First-principles data

formula & symmetry & system & functional & result & experimental value \\
\hline
SrFeO2 & P4/mmm & - & PBEsol & net moment 0.76 μB/atom & - \\
CoNi2Cu2 & R3m, #160 & external pressure of 15 GPa & LDA & net moment 0.40 μB/atom & - \\
Al4Se3S & P3m1, #156 & ε_biax = +1.6% in the (0001) plane & MACE-MPA-0+D3(BJ) (machine-learned potential) & energy relative to the unstrained cell 4.065 meV/atom; mean in-plane stress, positive in tension 1.600 GPa & - \\
W2MoSi6 & C222 & -0.5% uniaxial strain along [001] & PBEsol & lattice constant a 4.586 Å; lattice constant b 7.952 Å; lattice constant c 6.564 Å; density 8.771 g/cm³; mean distance to the nearest neighbour 2.549 Å; shortest distance from Si to its first shell of neighbours 2.542 Å & - \\
BaHfO2S & P4/mmm & - & r2SCAN & mean electron mass 0.42 m_e & - \\
MgNb2O6 & P4_2/mnm, #136 & - & PBEsol & lowest optical phonon at the zone centre (negative if imaginary) -90.26 cm⁻¹; mean electronic relative permittivity 5.958; long-wavelength refractive index (mean over directions) 2.441; birefringence (extraordinary less ordinary index) 0.104 & - \\
CdZn5S3Se3 & Cm, #8 & ε_biax = -0.5% in the (001) plane & Stillinger-Weber (force field) & energy relative to the unstrained cell 0.416 meV/atom; mean in-plane stress, positive in tension -0.605 GPa & - \\
ScTaO4 & P21/c & -3.6% biaxial strain in the (001) plane, other dimensions held & PET-OMat-S (machine-learned potential) & energy relative to the unstrained cell 41.88 meV/atom; mean in-plane stress, positive in tension -16.53 GPa & - \\
Sn3S2Se4 & C2/m, #12 & C2/m ordering, 44% unlike pairs & HSE06@PBE & theoretical smallest direct gap 1.472 eV & - \\
YTaO4 & P21 & -0.5% biaxial strain in the (010) plane & CHGNet 0.3.0 (machine-learned potential) & volume 12.3 Å³/atom & unstrained YTaO4 (P2/c): volume = 12.21 Å³/atom (diffraction) \\
Y2ScAlO6 & P-6m2 & +1% biaxial strain in the (0001) plane, other dimensions held & HSEsol & theoretical band gap 4.82 eV & - \\
TiNbGeSi3 & C2, #5 & - & PBE & density of states at the Fermi level 0.257 states/eV per atom & - \\
BiMnSnO5 & C2/m, #12 & - & PBE+U & net moment 0.25 μB/atom & - \\
Pd4GeSi & P-6m2, #187 & fixed Ru4GeSi cell & AM05 & theoretical band gap 0.00 eV & - \\
NaLiV4O10 & Pm, #6 & - & r2SCAN & net moment 0.12 μB/atom & - \\
GeSi3 & R3m, #160 & - & PET-OMat-S (machine-learned potential) & volume 21.1 Å³/atom & - \\